Calculated properties

HSE06 with r²SCAN's spin-orbit shift run on antimonene on WSe2 finished: calculated lower sheet's gap = 1.72 eV, calculated upper sheet's gap = 1.47 eV
r²SCAN+rVV10 run on cubic ScAl3(110) grown on cubic Co2MnGa(110), coincidence cell 3 finished: work of separation = 3.02 J/m², shortest distance across = 2.35 Å, contact potential = -0.679 eV
r²SCAN+rVV10 run on I4/m CsAgO(110) on I-42d ZnSnSb2(101) finished: work of separation = 0.571 J/m², shortest distance across = 2.00 Å, interface dipole = -3.26 eV
r2SCAN run on NbSi2/BeTe(110) Schottky contact finished: interface energy = 1.49 J/m²
r²SCAN+rVV10 with HSE06 band edges run on trigonal Cs2PtC2(11-20)/monoclinic Nb2O5(111) interface finished: valence offset (film less substrate) = 3.92 eV, conduction offset (film less substrate) = 1.33 eV
r²SCAN+rVV10 run on monoclinic Lu2SiO5(11-1) grown on rhombohedral CaGa2As2(10-14) finished: work of separation = 1.28 J/m², shortest distance across = 1.99 Å, interface dipole = -1.33 eV
G0W0 with the Wannier-Mott model (from r²SCAN) run on CaZnOS in P63mc (remark: with the binding by the Wannier-Mott model) finished: calculated optical gap by G0W0 and the Bethe-Salpeter equation = 4.43 eV, energy of the lowest direct exciton by G0W0 and the Bethe-Salpeter equation = 4.43 eV [measured: optical gap 4.5 eV (the peak of the host exciton's band, not its onset, at 10 K, by luminescence excitation spectroscopy, on a powder)]
r²SCAN+rVV10 run on P21/m Zn3Mo2O9(001) on P42/mnm MgSb2O6(001) finished: work of separation = 1.72 J/m², shortest distance across = 1.89 Å, interface dipole = -0.298 eV